DFT results

rhombohedral LiAgF2 (R-3m, no. 166), uniaxial [1-100] strain of -3%; PBE; volume 12.4 A^3/atom
orthorhombic TaNb2CN2 (Imm2, no. 44); MACE-MPA-0 (machine-learned potential); volume 11.3 A^3/atom
tetragonal TiCo2Al (P4/mmm, no. 123); EAM (force field) (remark: doubtful: it relaxed to a cell whose proportions differ from the given one's by over 8%); volume 13.9 A^3/atom
orthorhombic InAgO (Cmme, no. 67); PBEsol; volume 17.9 A^3/atom
orthorhombic ordered W0.75Mo0.25Se2 (Pmm2, no. 25), uniaxial [100] strain of -1.6%; GFN1-xTB (tight binding); volume 18.8 A^3/atom
tetragonal Na2Ti2Sb2O (I4/mmm, no. 139); MACE-MPA-0 (machine-learned potential); volume 20.5 A^3/atom; vs lab value: volume 20.40 Å³/atom (diffraction)
monoclinic GeSi2N4 (P21/m, no. 11), -1% (001) biaxial strain; GFN1-xTB (tight binding); volume 11.7 A^3/atom
InAlO3 (R32); r²SCAN; volume 10.6 A^3/atom
CsKMgSe2 (P-4m2); r²SCAN; volume 34.2 A^3/atom
orthorhombic WTiSi2 (Pmc21, no. 26), uniaxial [001] strain of -1%; PBEsol; volume 14.1 A^3/atom
Heusler Co2MnGa; PBE; volume 11.7 A^3/atom
tetragonal LuOs2Si2 (I4/mmm, no. 139), +1.5% (100) biaxial strain; PBEsol; volume 16.4 A^3/atom
rhombohedral BiSb3Se3Te3 (R3m, no. 160), -1.5% (001) biaxial strain; r²SCAN+D3(BJ); volume 29.9 A^3/atom
RuRh (R-3m), -2.25% biaxial strain in the (11-20) plane; PBE; volume 13.5 A^3/atom
hexagonal RbBiTe2 (P63/mmc, no. 194); PBEsol; volume 37.7 A^3/atom
cubic germanium monosulfide (Fm-3m, no. 225), at 15 GPa; LDA; volume 15.9 A^3/atom; vs lab value: GeS (Pnma) at ambient pressure: volume 20.48 Å³/atom (diffraction)
monoclinic SnGe4Si7 (Cm, no. 8); r²SCAN; volume 22.0 A^3/atom
monoclinic MgFe10ZnO16 (Cm, no. 8); PBE+U; volume 11.2 A^3/atom
rhombohedral Ta2RuNiSi2 (R-3m, no. 166); LDA; volume 15.9 A^3/atom
orthorhombic Si2GeO6 (C222, no. 21); MACE-MPA-0 (machine-learned potential); volume 14.8 A^3/atom
hexagonal argentous oxide (P-3m1, no. 164), uniaxial [11-20] strain of -2%; PBE; volume 14.6 A^3/atom; vs lab value: unstrained Ag2O (Pn-3m): volume 17.50 Å³/atom (diffraction)
monoclinic W2MoGeSi5 (Cm, no. 8); PBE; volume 14.0 A^3/atom
trigonal Cr2NbMoN4 (P3m1, no. 156), +1.5% (0001) biaxial strain; PBEsol; volume 9.3 A^3/atom
2H-WSSe, -1% (0001) biaxial strain; optB88-vdW; volume 19.4 A^3/atom
trigonal In3GaAl2N6 (P3m1, no. 156), uniaxial [1-100] strain of +0.75%; PET-MAD-S 1.6+D3(BJ) (machine-learned potential); volume 13.0 A^3/atom
SnO2 (P42/nmc); r²SCAN+rVV10; volume 11.3 A^3/atom; vs lab value: SnO2 (P42/mnm): volume 11.92 Å³/atom (diffraction)
hexagonal Ru9Rh (P-6m2, no. 187); PBEsol; volume 13.3 A^3/atom
monoclinic TiGeSi (C2/c, no. 15), +0.8% (001) biaxial strain; PBEsol; volume 14.9 A^3/atom
ε-iron monosilicide (P213, no. 198); PBE; volume 11.1 A^3/atom
WC-type NbN (P-6m2), +0.75% biaxial strain in the (0001) plane; LDA; volume 10.7 A^3/atom; vs lab value: unstrained NbN (P-6m2): volume 10.44 Å³/atom (diffraction)
2H-tin(IV) sulfide (P-3m1, no. 164), +1.2% (0001) biaxial strain; PBE+D3(BJ); volume 22.8 A^3/atom
LiAsCr4O8 (Imm2); PBEsol; volume 10.3 A^3/atom